Simulation summary

Compound	Space group	Case	Theory	Remark	Result	measured
Au2AgCoIn2	C2	-	LDA	not the ground state; doubtful	volume 17.2 Å³/atom	-
Hf2Ti2SSe7	P3m1, No. 156	-	rVV10	-	lowest optical phonon at the zone centre (negative if imaginary) 16.62 cm⁻¹	-
InGaS2 (indium gallium sulfide)	P21/m, No. 11	+2.4% biaxial strain parallel to (010), zero out-of-plane strain	PBEsol	-	energy relative to the unstrained cell 3.885 meV/atom; mean in-plane stress, positive in tension 0.885 GPa	-
KSnFI2	P21/m, No. 11	-	SevenNet-l3i5+D3(BJ) (machine-learned potential)	doubtful: it relaxed to a cell whose proportions differ from the given one's by over 8%	shear modulus (Hill average) 6.86 GPa; Young's modulus (Hill average) 17.74 GPa; Poisson's ratio (Hill average) 0.293	-
Ga2AlPAs2	P3m1, No. 156	-	WC	-	mean electron effective mass 0.07 m_e	-
ZnPtAs (zinc platinum arsenide)	F-43m, No. 216	lattice parameters set to MgPtAs values	PBEsol	without LO-TO splitting	highest zone-center phonon frequency 141 cm-1	-
PdSeO4	C2/c	-	PBEsol	-	lattice constant a 7.770 Å; lattice constant b 6.445 Å; lattice constant c 7.684 Å; density 4.356 g/cm³; mean distance to the nearest neighbour 1.733 Å; β of the conventional cell 98.87 °	a = 8.171, b = 5.286, c = 8.115 Å (single crystal, single-crystal X-ray diffraction, on the paper's own axes)
Hf2MnN (hafnium manganese nitride)	Cmcm, No. 63	-	PBEsol	-	lowest optical phonon at the zone centre (negative if imaginary) 85.00 cm⁻¹	-
CuAgHgSnSe4	I-4, No. 82	-	HSE06	-	calculated smallest direct gap 0.249 eV	-
YSc3Al4Pb4 intermetallic	Cm, No. 8	-	r2SCAN	-	density 6.977 g/cm³; mean distance to the nearest neighbour 2.950 Å; lattice constant a 8.314 Å; lattice constant b 11.88 Å; lattice constant c 5.962 Å; β of the conventional cell 110.4 °	-
TiIrCu intermetallic	I4mm, No. 107	-	r²SCAN+rVV10	-	formation energy -0.54 eV/atom	-
PdAuAgIn intermetallic	I-4m2, No. 119	-	HSE06	-	calculated band gap 0.00 eV	-